Computed values

| compound | space group | system | method | remark | result | lab value |
|---|---|---|---|---|---|---|
| W2C | P-31m | neutral W interstitial, 27-atom cell, C-rich | PET-MAD-S 1.6 (machine-learned potential) | - | formation energy E_f 7.3 eV | - |
| Cd2HgS3 (cadmium mercury sulfide) | Cm, #8 | Sb_S defect (next to 2 Cd and 2 Hg), 1 in 15 | PBEsol0 | doubtful | computed maximum bandgap in the neighbourhood of the Fermi energy 1.102 eV; cell spin magnetic moment 1 μ_B | - |
| V2CO | R-3m | (11-20) surface, 5.8 Å film | LDA | - | electronic density of states near the Fermi level (within about 0.2 eV) 0.714 states/eV per atom | - |
| Sc2AlBiO6 (scandium aluminum bismuth oxide) | R3, #146 | - | PBE | - | formation energy referenced to the R3 phases of Sc3BiO6 and Al3BiO6 -8.424 meV/atom | - |
| Sn3GeN2Br2 | - | ultrathin sheet | SCAN | doubtful | E_vac − E_VBM 5.7 eV | - |
| Nb3S4 | P63/m | neutral Nb interstitial, 28-atom cell, Nb-rich | LDA | doubtful: it includes the strain energy of another functional's geometry | formation energy E_f 1.8 eV | - |
| 3R-niobium(IV) sulfide | R3m, #160 | ultrathin sheet, 1 layer | PBE+D3(BJ) | - | cleavage energy E_cl 0.5 J/m2 | - |
| ordered Zr0.25Ti0.75 | P6_3/mmc, #194 | (0001) surface plane, 4.7 Å film | rev-vdW-DF2 | doubtful: it includes the strain energy of another functional's geometry | specific surface energy 1.8 J/m2 | - |
| GaAlO3 | R3c | (11-20) surface, 4.9 Å film | PBE+D3 | - | computed electronic band gap 1.9 eV | GaAlO3 (alloy, R-3c): band gap = 6.45 eV (film, XPS energy-loss onset) |
| FeB-type TiSi | Pnma | (001) surface, 9.9 Å film | r2SCAN | - | work function Φ 4.1 eV | - |
| AlBN2 | Cm, #8 | - | r2SCAN | doubtful: it includes the strain energy of another functional's geometry | formation energy per atom -1.2 eV per atom | - |
| LiSrAl3P4 (lithium strontium aluminum phosphide) | P-43m, #215 | - | PBEsol | - | formation energy per atom -0.5 eV per atom | - |